Calculations on Cu3Ge [I4/mmm] with SCAN+rVV10 yield a mean atomic volume of 12 Å3/atom. Calculations on potassium niobate [P4mm] with GGA-PBEsol yield a mean atomic volume of 13 Å3/atom. When it is measured, the volume is 12.98 Å³/atom (diffraction). With PET-OMAD-S (machine-learned potential), we obtain for ScTaO4 [I-4m2] (-2.25% uniaxial strain along [001]) a mean atomic volume of 13 Å3/atom. With HSE, we obtain for SrMgGa2 [Fm-3m] a mean atomic volume of 24 Å3/atom. Calculations on CdHgZn₂Te₄ [Cm] with HSE yield a mean atomic volume of 32 Å3/atom. Calculations on Cs₅H₃F₂ [C2/m] (-1.2% equibiaxial strain in (001)) with r²SCAN+D4 yield a mean atomic volume of 29 Å3/atom. With rVV10, we obtain for Nb₂O₂IBr₃ [P1] (uniaxially strained by +3% along [010]) a mean atomic volume of 25 Å3/atom. Calculations on Li₄RaSb₂ [R3̄m] (-1% equibiaxial strain in (0001)) with PET-MAD-S 1.6 (machine-learned potential) yield a mean atomic volume of 25 Å3/atom. Calculations on ditantalum silicide [I4/mcm] with rSCAN yield a mean atomic volume of 16 Å3/atom. With HISS, we obtain for Sn6Si3Ge [R3m] a mean atomic volume of 28 Å3/atom. Calculations on AlBN₂ [Pm] (+1.2% equibiaxial strain in (100)) with r²SCAN+rVV10 yield a mean atomic volume of 10 Å3/atom. Calculations on K₂Cd₂OSe₂ [C2/m] (+3% equibiaxial strain in (010)) with vdW-DF-cx yield a mean atomic volume of 26 Å3/atom.